DFT results

sphalerite (zinc(II) sulfide) | PET-OMAD-S (machine-learned potential) | orientation-averaged phonon thermal conductivity at 300 K 43.67 W m⁻¹ K⁻¹ | average lattice thermal conductivity of the isotopically pure crystal at 300 K 51.13 W m⁻¹ K⁻¹ [observed: thermal conductivity 27 W/(m K) (cubic, single crystal, undoped)]
TiSiO4 (Cmmm), at 5 GPa | PET-OMAD-S (machine-learned potential) | orientation-averaged phonon thermal conductivity at 300 K 31.41 W m⁻¹ K⁻¹ | average lattice thermal conductivity of the isotopically pure crystal at 300 K 31.75 W m⁻¹ K⁻¹
BeO (P42/mnm), -1.2% biaxial strain in the (100) plane | PET-OMat-S+D3(BJ) (machine-learned potential) | orientation-averaged phonon thermal conductivity at 300 K 237.1 W m⁻¹ K⁻¹ | in-plane (⊥ c) lattice thermal conductivity at 300 K 187.9 W m⁻¹ K⁻¹ | c-axis component of the lattice thermal conductivity tensor at 300 K 335.4 W m⁻¹ K⁻¹ | average lattice thermal conductivity of the isotopically pure crystal at 300 K 239.4 W m⁻¹ K⁻¹ [observed: unstrained BeO (P63mc): thermal conductivity 209 W/(m K) (311 K), thermal conductivity 260 W/(m K) (ceramic, 293 K); unstrained BeO (bromellite, P63mc): thermal conductivity 370 W/(m K) (in the basal plane)]
zinc telluride, +1.5% [111] uniaxial strain | PET-OMat-S (machine-learned potential) | orientation-averaged phonon thermal conductivity at 300 K 12.54 W m⁻¹ K⁻¹ | in-plane (⊥ c) lattice thermal conductivity at 300 K 12.54 W m⁻¹ K⁻¹ | c-axis component of the lattice thermal conductivity tensor at 300 K 12.53 W m⁻¹ K⁻¹ | average lattice thermal conductivity of the isotopically pure crystal at 300 K 12.89 W m⁻¹ K⁻¹ [observed: unstrained ZnTe (F-43m): thermal conductivity 18 W/(m K) (300 K); unstrained ZnTe (cubic, F-43m): thermal conductivity 0.18 W/(cm K) (300 K)]